BaInAs in Pnma was studied in rMS-RPBEl, where its DOS within ~0.4 eV of E<sub>F</sub> equals 0.202 states/eV per atom.

Within DFT (r2SCAN), the (11-20) surface of RbAuTe in P63/mmc (9.4 Å film) is found to have a valence band maximum below the vacuum level of 4.4 eV.

Within PBEsol+SOC, Nb3CoC4 in Pm-3m is found to have a total magnetic moment per atom of 0.0 μB/atom.

P substituting for C (site 4 of 4) in Ti2TaNbC4 in Pmm2 (1 in 16) was studied in r2SCAN+SOC, where its DOS within ~0.4 eV of E<sub>F</sub> equals 0.303 states/eV per atom.

Cu<sub>4</sub>CrFeSn<sub>2</sub>S<sub>8</sub> in I-4m2 was studied in N12, where its calculated energy gap equals 0.0 eV.

A neutral vacant sulfur site (site 1 of 2) in Y<sub>8</sub>Ge<sub>3</sub>PS<sub>4</sub> in R-3m (32-atom supercell, elemental reference states) was studied in DFT (LDA) (remark: doubtful: it includes the strain energy of another functional's geometry), where its energy of formation equals 5.3 eV.

Within r2SCAN+D3(BJ), PtSe<sub>2</sub> in R-3m is found to have a V/N of 23 Å³/atom. In the lab, PtSe2 (P-3m1) shows a volume of 20.18 Å³/atom (diffraction).

Within DFT (r2SCAN), a Co<sub>2</sub>PtNiCu<sub>4</sub>(11-20) slab in P3m1 (film 5.1 angstroms in thickness) is found to have an average nearest-neighbour interatomic distance of 2.406 Å, a slab thickness d between the centres of the outermost atoms of 4.199 Å and a shortest interatomic distance of 2.303 Å.